Mg2Cu [Fddd] | PET-MAD (a learned potential that was trained on r2SCAN), at its own relaxed structure and not DFT's | volume 18 Å³ per atom [lab value: volume 18.22 Å³/atom (diffraction)]
La$_{10}$OSe$_{14}$ [I4$_{1}$/acd] | BEEF-vdW | volume 28 Å³ per atom [lab value: volume 26.70 Å³/atom (293 K, diffraction)]